We ran r2SCAN meta-GGA on CaFeNiP₂ (I4̄m2, #119) (remark: metallic, and in good metals electrons carry most of the heat) and found that its Pugh's ductility index (B/G) is 1.10, its speed of longitudinal sound waves is 5.57 km s⁻¹, its sound velocity vT (shear mode) is 3.57 km s⁻¹, its mean sound velocity vm is 3.92 km s⁻¹, its Debye temperature θD is 475 K and its amorphous limit of the lattice thermal conductivity is 1.2 W m⁻¹ K⁻¹.
We ran r²SCAN+U on copper selenite (Pbca, #61) and found that its volume is 12.9 A^3/atom. In experiments on CuSeO3 (P-1), the volume is 13.20 Å³/atom (diffraction).
We ran r²SCAN+rVV10 on BaZnCl4 (Pnna) and found that its electron effective mass mn* (density of states) is 0.50 m_0, its effective density of states in the conduction band at room temperature is 8.7e+18 per cm³, its gap to the next-higher conduction band is 0.44 eV, its hole eff. mass is 3.0 m_0, its valence-band density-of-states effective mass is 2.9 m_0 and its NV (300 K) is 1.3e+20 per cm³.
We ran r2SCAN meta-GGA on Ba2Ge (Pnma) and found that its elastic stiffness C11 is 32.9 GPa, its elastic stiffness C12 is 14.6 GPa, its elastic stiffness C13 is 18.3 GPa, its elastic stiffness C22 is 41.1 GPa, its elastic stiffness C23 is 16.2 GPa and its elastic stiffness C33 is 42.6 GPa.
When NaTiI₄ (P2/m, #10) is calculated with r²SCAN+U+rVV10 shifted to the HSE06 gap, the calculated E_onset − Eg is 0.17 eV, the threshold energy for direct absorption of 10 per micrometer is 2.70 eV, the optical absorption coefficient for vertical transitions at a wavelength of 589 nm is 0.00 per μm and the photovoltaic efficiency limit of a 0.5 μm film from direct optical transitions is 10.0 %.
We ran r2SCAN meta-GGA on Ba₂CaO₃ (P3̄m1, #164) and found that its ⟨V_Bader⟩(Ba) is 23.7 Å³, its ⟨V_Bader⟩(Ca) is 12.9 Å³ and its ⟨V_Bader⟩(O) is 17.1 Å³.
When Sr₂TmRuO₆ (P2₁/c, #14) is calculated with r2SCAN meta-GGA, the ⟨q_Bader⟩(Sr) is 1.62 e, the ⟨q_Bader⟩(Tm) is 2.15 e, the ⟨q_Bader⟩(Ru) is 2.15 e and the ⟨q_Bader⟩(O) is -1.26 e.
When MgPd5In2 (I4/mmm) is calculated with r2SCAN meta-GGA (remark: elastically unstable), the density ρ is 9.97 g/cm^3.
We ran r2SCAN meta-GGA on ErMoC₂ (Pnma, #62) and found that its principal EFG component Vzz at the Mo site is 7.32 ×10²¹ V/m², its (Vxx − Vyy)/Vzz at the Mo site is 0.67, its magnitude of the Mo quadrupole coupling constant is 3.90 MHz and its frequency of the uppermost Mo NQR line is 1.09 MHz.
When LiSr₂GeH (P2₁/m, #11) is calculated with r2SCAN meta-GGA, the electron effective mass mn* (density of states) is 2.8 m_0, the effective density of states in the conduction band at room temperature is 1.2e+20 per cm³, the gap to the next-higher conduction band is 0.00 eV, the hole eff. mass is 0.77 m_0, the valence-band density-of-states effective mass is 2.4 m_0 and the NV (300 K) is 9.3e+19 per cm³.
When Zr₄Sn (Imma, #74) is calculated with r2SCAN meta-GGA (remark: metallic, and in good metals electrons carry most of the heat), the Pugh's ductility index (B/G) is 2.59, the speed of longitudinal sound waves is 4.65 km s⁻¹, the sound velocity vT (shear mode) is 2.35 km s⁻¹, the mean sound velocity vm is 2.63 km s⁻¹, the Debye temperature θD is 278 K and the amorphous limit of the lattice thermal conductivity is 0.66 W m⁻¹ K⁻¹.
When the 119Sn Mössbauer parameters of LaNb₆Sn₅ (R3̄m, #166) is calculated with r2SCAN meta-GGA, the site-averaged isomer shift δIS (CaSnO₃ or SnO₂ reference) is 1.75 mm/s.
When V₂BC (Cmcm, #63) is calculated with r2SCAN meta-GGA, the vanadium 3d occupation number per atom is 3.8, the normalized first moment of the occupied V 3d projected density of states about EF is -3.06 eV, the boron 2p occupation number per atom is 2.6, the normalized first moment of the occupied B 2p projected density of states about EF is -4.58 eV, the carbon 2p occupation number per atom is 3.3 and the normalized first moment of the occupied C 2p projected density of states about EF is -4.59 eV.
We ran r²SCAN+U on Ca₂LaFe₃O₈ (Pmc2₁, #26) and found that its elastic stiffness C11 is 226 GPa, its elastic stiffness C12 is 119 GPa, its elastic stiffness C13 is 94.6 GPa, its elastic stiffness C22 is 258 GPa, its elastic stiffness C23 is 103 GPa and its elastic stiffness C33 is 231 GPa.
We ran r²SCAN+rVV10 on C₆H₂Ag₂N₂O₄ (P4₃, #78) and found that its Pugh's ductility index (B/G) is 2.78, its speed of longitudinal sound waves is 3.84 km s⁻¹, its sound velocity vT (shear mode) is 1.90 km s⁻¹, its mean sound velocity vm is 2.13 km s⁻¹, its Debye temperature θD is 290 K and its amorphous limit of the lattice thermal conductivity is 0.89 W m⁻¹ K⁻¹.
When N₂TeS₂ (C2/m, #12) is calculated with HSE06 hybrid DFT, the calculated lowest direct bandgap is 1.80 eV, the calculated band gap with SOC is 0.98 eV and the calculated direct gap Eg,dir with spin-orbit coupling included is 1.70 eV.